Calculated properties

Within r²SCAN, trigonal HfTi2N3 in P-3m1, No. 164 is found to have a density of 8.53 g cm⁻³, an energy relative to competing phases of 31 meV per atom and a N(EF) of 0.36 per eV per atom.
The (001) facet of orthorhombic TaNi2Ru in Cmcm, No. 63 was studied in r²SCAN, where its specific surface energy equals 2.57 J m⁻².
A15 Nb3Te was studied in r²SCAN, where its shear modulus μ equals 93 GPa and its modulus of elasticity in tension equals 237 GPa.
Within r²SCAN, Ba4Au7ScF32 in P1 is found to have an enthalpy of formation of -2.35 eV/atom.
A neutral oxygen-site vacancy in rhombohedral Cs2Zr(BO3)2 in R-3m, No. 166 was studied in r2SCAN with the RPA's correction, where its RPA-corrected oxygen vacancy formation energy equals 6.82 eV.
tetragonal ordered Mg0.5Hg0.5SiP2 in I-4, No. 82 was studied in r²SCAN, where its computed smallest direct gap equals 1.84 eV.
trigonal Mn4Fe2Ga3 in P-3m1, No. 164 was studied in r²SCAN, where its particle elongation (Gibbs–Wulff construction) equals 1, its Wulff shape flatness equals 1.05, its Wulff-shape surface energy Σγ_hkl A_hkl/ΣA_hkl equals 1.50 J m⁻², its formation energy E_f of 5 nm NPs equals 0.032 eV/atom and its sphericity of the equilibrium crystal shape equals 0.95.
tetragonal CaPr2Te4 in I-42d, No. 122 was studied in HSE (remark: 4f levels left out), where its computed smallest direct gap equals 1.73 eV and its computed band gap including spin-orbit coupling equals 1.43 eV.
A carbon interstitial defect in B1 CdS was studied in r²SCAN, where its change in cell volume induced by one extra carbon atom equals 15.1 Å³ and its net cell magnetic moment change ΔM for one added C atom equals 1.85 Bohr magnetons.
A neutral nitrogen-site vacancy in tetragonal Sc4ZrN4 in I4/m, No. 87 was studied in r²SCAN, where its vacancy-induced change in total magnetic moment equals 0.00 Bohr magnetons.
The (10-11) facet of rhombohedral KBS2 in R-3c, No. 167 was studied in DD-RSH-CAM, as a correction to r2SCAN+rVV10 (remark: about 1.0 eV less on a face of like energy), where its DD-RSH-CAM ionization potential equals 6.88 eV and its E_vac − E_CBM (DD-RSH-CAM) equals 1.79 eV.
Within r2SCAN+U, a neutral oxygen-site vacancy in sarcopside-type Ni3(PO4)2 in P21/c, No. 14 (O-rich) is found to have a ΔEf of 4.87 eV.
A cadmium interstitial defect in tetragonal CuInSnSe4 in I-4, No. 82 was studied in the study of a defect (r2SCAN, against HSE06's band edges), where its ΔHf of the defect at EF = E_VBM + Eg/2 in its most favorable growth limit equals 0.76 eV and its ΔEf of the interstitial (EF at mid-gap, μ of the pure element) equals -0.43 eV.
Within r2SCAN+rVV10, trigonal La4Te2Cl3 in P-3m1, No. 164 is found to have a magnetic moment of 0.00 μB/atom.
Ti7Pt3 in C2/m was studied in r²SCAN, where its site magnetic moment (max.) equals 0.62 Bohr magnetons, its saturation magnetic polarisation Js equals 0.00 T and its modulus of the electron spin polarization P(EF) equals 0.00 %.
hexagonal Ta5N6 in P63/mcm, No. 193 was studied in GGA-PBEsol, where its density equals 13.73 g cm⁻³ and its N(EF) equals 0.36 per eV per atom.
The (001) facet of tetragonal Ca3Al2O6 in I4/mmm, No. 139 was studied in HSE06, as a correction to r2SCAN+rVV10, where its HSE06 ionization potential equals 5.15 eV and its E_vac − E_CBM (HSE06, most stable face) equals 0.90 eV.
Within r2SCAN+rVV10, tetragonal MgAl2GeN4 in I-42m, No. 121 is found to have a magnetic moment of 0.00 μB/atom.
Within r2SCAN+D4, monoclinic HfTa2Se6 in C2/m, No. 12 is found to have an interlayer sliding barrier of 2.20 meV/Å² and a sliding energy barrier (higher value if there are two interlayer gaps) of 2.20 meV/Å².
ZnRh2O4 spinel was studied in a hybrid's calculation of manganese's light (HSE06 ΔSCF on r2SCAN+U's structure, scaled to measurement), where its Mn²⁺ emission energy equals 2.241 eV.
Within r²SCAN, orthorhombic Zr3GaO in Cmcm, No. 63 is found to have an enthalpy of formation of -1.50 eV/atom.
tetragonal Sc2TiRh5B2 in P4/mbm, No. 127 was studied in r²SCAN, where its shear modulus μ equals 107 GPa and its modulus of elasticity in tension equals 275 GPa.
Within r²SCAN, triclinic YTi7Nb8C16 in P-1, No. 2 (remark: metallic, and in good metals electrons carry most of the heat) is found to have a Debye average elastic wave velocity (vm) of 6.17 km s⁻¹, a maximum sound velocity over all directions of 9.46 km s⁻¹, a slowest speed of sound in any crystal direction of 5.37 km s⁻¹, a characteristic acoustic impedance of the polycrystalline material of 58.7 MRayl and a Cahill–Watson–Pohl κL,min at T = 300 K of 1.56 W m-1 K-1.
Zn2SnSiN4 in Pc was studied in r2SCAN+rVV10, where its shear modulus μ equals 92 GPa and its modulus of elasticity in tension equals 236 GPa.
Within r2SCAN+rVV10, against HSE06's band edges, antimony-site cobalt in rhombohedral Sb2Te3 in R-3m, No. 166 is found to have a deepest defect level measured from the nearest band edge of 0.16 eV.
Within r²SCAN, orthorhombic GeIrTe in Pbca, No. 61 is found to have a density of 10.89 g cm⁻³, an energy relative to competing phases of 7 meV per atom and a cohesion energy of 4.87 eV/atom.
A neutral tellurium-site vacancy in tetragonal ordered AgIn0.5Ga0.5Te2 in I-4, No. 82 (Te-rich) was studied in r2SCAN+rVV10, where its ΔEf equals 2.25 eV.
Within r2SCAN+rVV10, RaTiO3 in R3m is found to have a V/N of 13.7 Å3/atom.
Within optB86b-vdW, 1T-ZrTe2 in P-3m1 is found to have a magnetic moment of 0.00 μB/atom.
Within r²SCAN, the (101) facet of gamma-TiAl in P4/mmm, No. 123 is found to have a specific surface energy of 1.87 J m⁻².
Within r2SCAN+U, Y24Cu7CrO48 in P-1 is found to have a density of 5.46 g cm⁻³ and an energy relative to competing phases of 61 meV per atom.
Within r2SCAN+rVV10, CsSmCdSe3 in Cmcm is found to have a shear modulus μ of 17 GPa and a modulus of elasticity in tension of 42 GPa.